uzonite (As4S5): calculated and measured properties

Density
- calculated, r2SCAN+D3(BJ): 3.362 g/cm³
- calculated, HSE06+D3: 3.58 g/cm³
- calculated, rVV10: 3.335 g/cm³
- calculated, r2SCAN+D4: 3.32 g/cm³
- calculated, r2SCAN+rVV10: 3.36 g/cm³
- measured: 3.41 g/cm³ (uzonite, from X-ray cell)
- measured: 3.385 g/cm³ (uzonite)

Volume
- calculated, rev-vdW-DF2: 24.64 Å³/atom
- calculated, HSE06+D3: 23.68 Å³/atom
- calculated, MACE-MPA-0+D3(BJ) (machine-learned potential): 25.3 Å³/atom
- calculated, rVV10: 25.45 Å³/atom
- calculated, PET-MAD-S 1.6+D3(BJ) (machine-learned potential): 25.26 Å³/atom
- calculated, r2SCAN+rVV10: 25.25 Å³/atom
- calculated, PET-OMat-S+D3(BJ) (machine-learned potential): 24.35 Å³/atom
- calculated, HSE06+D3(BJ): 23.62 Å³/atom
- calculated, r2SCAN+D4: 25.57 Å³/atom
- calculated, r2SCAN+D3(BJ): 25.25 Å³/atom
- calculated, optPBE-vdW: 26.81 Å³/atom
- measured: 25.16 Å³/atom (diffraction)
- measured: 25.17 Å³/atom (diffraction)